Calculated properties

Task: estimate the evGW0@PBEsol result for AsS$_2$ in C2/m, No. 12 (-1% uniaxial strain along [010]).
Answer: calculated energy gap 1.5 eV

Q: What does DFT-HSE06 give for Ga$_2$SSe$_2$ in Cc, No. 9?
A: The calculated energy gap is 2.6 eV.

Task: estimate the RPA@r²SCAN result for Ag2CdGeS4 in I-42m (remark: doubtful: it includes the strain energy of another functional's geometry).
Answer: enthalpy of formation -0.5 eV atom⁻¹

Task: estimate the DFT-r2SCAN result for Nb10PdPt in C2/m.
Answer: enthalpy of formation -0.2 eV atom⁻¹

Task: estimate the PET-OMAD-S (machine-learned potential) result for Al$_2$TaC$_2$ in Imm2, No. 44.
Answer: volume per atom 12 Å³/atom

Task: estimate the DFT-PBEsol result for Mn$_4$FePtPd$_4$ in P4mm, No. 99 (remark: not the ground state).
Answer: enthalpy of formation 0.0 eV atom⁻¹

Task: estimate the DD-r²SCANH result for Ag$_3$CuS$_2$ in I4$_1$/a, No. 88 (+1.6% biaxial strain in the (001) plane, other dimensions held).
Answer: strong optical absorption onset E$_{onset}$ at 10 μm⁻¹ 2.648 eV, power reflection coefficient at 589 nm 28.27 %, index of refraction at 589 nm 3.267, index of refraction at 193 nm 1.960 and imaginary part of the refractive index at 193 nm 1.718

Task: estimate the r²SCAN+rVV10 result for HgPb3S3Se in Pmmm (remark: doubtful: it includes the strain energy of another functional's geometry).
Answer: enthalpy of formation -0.5 eV atom⁻¹

Task: estimate the DFT-HSE06 result for Rh$_7$Ni$_5$ in Pmm2, No. 25.
Answer: calculated energy gap 0.0 eV

Task: estimate the DFT-HSE06 result for Hf$_3$Fe$_4$Sn in R$\bar{3}$m, No. 166 (on the lattice of Hf3Fe4Al).
Answer: calculated energy gap 1.3 eV

Task: estimate the SOGGA11 result for Nb$_{11}$Mo in Immm, No. 71 (remark: doubtful: it relaxed to a cell whose proportions differ from the given one's by over 8%).
Answer: calculated energy gap 0.0 eV

Task: estimate the DFT-HSE06 result for Sc2PdSb3 in P-4m2 (+1.5% biaxial strain in the (001) plane, other dimensions held).
Answer: calculated energy gap 0.0 eV

Task: estimate the PBEsol+SOC result for Sr3NbFe2Se9 in P-3m1.
Answer: density of states N(E) averaged over approximately E$_F$ ± 0.4 eV 0.715 states/eV per atom, maximum local spin moment 2.574 μ_B and largest absolute orbital contribution to an atom's magnetic moment 0.090 μ_B

Q: What does DFT-HSE06 give for Au5Zn3 in P4/mmm (at 5 GPa)?
A: The volume per atom is 16 Å³/atom.

Task: estimate the DFT-r2SCAN result for YScZnIn in P4/nmm.
Answer: density of states N(E) averaged over approximately E$_F$ ± 0.4 eV 0.607 states/eV per atom and total energy with respect to the F$\bar{4}$3m-ordered phase -11.09 meV atom⁻¹

Q: What does PET-MAD-S 1.6 (machine-learned potential) give for KLiZnS$_2$ in I$\bar{4}$m2, No. 119?
A: The bulk elastic modulus is 32 GPa.

Task: estimate the DFT-PBEsol result for LaGd$_2$SnO in P4/mmm, No. 123 (remark: not the ground state).
Answer: net magnetization 2.8 Bohr magnetons per atom

Task: estimate the rSCAN result for germanium diselenide (GeSe$_2$) in I$\bar{4}$2d, No. 122 (-1.5% biaxial strain in the (110) plane, other dimensions held).
Answer: calculated lowest direct band-gap energy E$_{dir}$ 2.258 eV
In experiments on unstrained GeSe2 (P21/c), the band gap is 2.5 eV (crystalline).

Q: What does AM05 give for BaPdAs in P$\bar{6}$m2, No. 187?
A: The average electron speed at the Fermi level is 4.323 10⁵ m/s.

Task: estimate the DFT-r2SCAN result for Cr$_4$NiGaC$_2$ in P$\bar{6}$m2, No. 187.
Answer: density of states N(E) averaged over approximately E$_F$ ± 0.2 eV 0.957 states/eV per atom

Task: estimate the DD-r²SCANH result for sodium pyrosilicate (Na$_6$Si$_2$O$_7$) in P2/c, No. 13 (+2% biaxial strain in the (001) plane, other dimensions held).
Answer: calculated lowest direct band-gap energy E$_{dir}$ 7.371 eV

Q: What does DFT-PBEsol give for AuAg$_2$Te$_2$ in C2/m, No. 12 (+2.4% biaxial strain in the (010) plane, other dimensions held)?
A: The power reflection coefficient at 589 nm is 50.39 %, the index of refraction at 589 nm is 2.872, the imaginary part of the refractive index at 589 nm is 2.857, the index of refraction at 193 nm is 1.253 and the imaginary part of the refractive index at 193 nm is 1.720.

Q: What does DFT-PBEsol give for Sn$_5$Pb$_4$Si$_3$ in P3m1, No. 156 (-1.5% biaxial strain in the (11-20) plane)?
A: The density of states N(E) averaged over approximately E$_F$ ± 0.4 eV is 0.242 states/eV per atom, the E(ε) − E(0) is 3.304 meV atom⁻¹ and the mean in-plane normal stress in the tension-positive convention is -1.130 GPa.

Task: estimate the DFT-r2SCAN result for nickel monoaluminide (NiAl) in P2$_1$3, No. 198.
Answer: volume per atom 12 Å³/atom
Experimentally, NiAl (Pm-3m) has a volume of 11.96 Å³/atom (diffraction).